Computed values

| Formula | Space group | experiment | Method | Remark | Calculated VBM–CBM gap [eV] |
|---|---|---|---|---|---|
| SnP2S6 | R3 | band gap 2.3 eV (layered rhombohedral R3, single crystal, UV-Vis-NIR transmission) | HSE06 | - | 2.2 |
| Ca2Ni3O8 | C2/m | - | r2SCAN+U | - | 1.1 |
| CuAu-type In0.5Ga0.5P | - | In0.5Ga0.5P (phase not stated): band gap 1.8 eV | B3LYP | - | 1.7 |
| PbLa2Te4 | I-42d | - | HSE06 | - | 1.8 |
| Ho2CF2 | P-3m1 | - | HSE06 | 4f levels left out | 1.9 |
| Sr2Ag2NiO2Se2 | I4/mmm | - | HSE06 | - | 1.7 |
| HgCd2Se2S | Cmc2_1 | - | HSE06+D3 | - | 1.2 |
| Te2Se3Br | P-1 | - | HSE06 | - | 1.2 |
| ordered In0.25Al0.75P | P-43m | - | an optimally tuned hybrid with spin-orbit coupling | - | 2.6 |
| AgCdAlTe3 | Cm | - | DD-r2SCANH with spin-orbit coupling | - | 1.5 |
| Ge3P4 | P-43m | - | r2SCANh | - | 0.9 |
| CdSiAsP | I2_12_12_1 | - | HSE06 with spin-orbit coupling | - | 1.8 |
| ordered Mg0.5Cd0.5Se | P-4m2 | - | HSE06 | - | 2.5 |
| KAsTeO6 | P312 | - | HSE06 | - | 5.0 |
| BaCdAsH | P4/nmm | - | DD-r2SCANH with spin-orbit coupling | - | 1.6 |
| SrAl2S4 | Cccm | - | DD-r2SCANH with spin-orbit coupling | - | 5.8 |